According to HSE06, Cs₂CdSnO₄ (I4̄, no. 82) has a theoretical lowest direct bandgap of 3.41 eV.
According to HSE06, CsSbTeO6 (Imma) has an average volume per atom of 15 Å³/atom.
According to scattering in proportion to the density of states in r2SCAN with spin-orbit coupling, chalcopyrite CuGaTe₂ (temperature: 300, doping: 20) has a thermoelectric power for 10²⁰ electrons/cm³ at 300 K assuming a relaxation time inversely proportional to the density of states of 5 uV/K and a Seebeck coefficient α at 300 K for 10²⁰ cm⁻³ hole doping with relaxation time τ ∝ 1/DOS of 47 uV/K.
At the r2SCAN level, YGa (Cmcm, no. 63) shows a largest atomic magnetic moment of 0.10 Bohr magnetons, a saturation magnetization of 0.06 T, a magnitude of the spin polarization at the Fermi level of 42 % and a magnetic energy difference ΔE = E_other − EFM (lowest-energy other order) of 11.2 meV per magnetic atom.
At the r2SCAN level, EuInN (P4/nmm, no. 129) shows a B0 of 80 GPa.
According to r2SCAN, Ti₆O (P3̄1c, no. 163) has a crystal density of 4.73 g/cc, an E_compound − E_competing phases of -13 meV/atom, a cohesive energy (E_coh) of 5.31 eV atom⁻¹ and a DOS at the Fermi level of 0.53 per eV per atom.
At the r2SCAN+rVV10 level, portlandite (Ca(OH)₂) shows a formation energy from the elements of -2.1 eV atom⁻¹. In experiments on it, the formation enthalpy is -986.09 kJ/mol (portlandite, 298 K).
At the an optimally tuned hybrid (PBE-based, from HSE06's permittivity) level, K3O(NO2) (I4cm) (permittivity: HSE06) shows a theoretical energy difference ΔEg between the smallest direct and fundamental band gaps using the optimally tuned (OT) hybrid of 0.08 eV, an optimally tuned αSR of 26.5 % and a spatial spread of the Wannier orbital on which the hybrid functional is tuned of 1.40 Å².
At the r2SCAN+rVV10 level, Ba₂InI (Cmcm, no. 63) shows a crystal density of 5.52 g/cc, an E_compound − E_competing phases of 62 meV/atom, a cohesive energy (E_coh) of 3.18 eV atom⁻¹ and a DOS at the Fermi level of 0.18 per eV per atom.
At the r2SCAN level, Cu₂₄CoSn₄W₃S₃₂ (I4̄2m, no. 121) shows an elastic shear modulus of 27 GPa and an elastic modulus of 73 GPa.
At the r2SCAN level, the (011) surface plane of Gd₄C₂I₅ (Immm, no. 71) shows a WF of 3.8 eV.
According to r2SCAN, BaNb₂O₆ (Pmma, no. 51) has a theoretical bandgap of 2.3 eV. In experiments on BaNb2O6 (C2221), the band gap is 3.77 eV (powder, diffuse reflectance).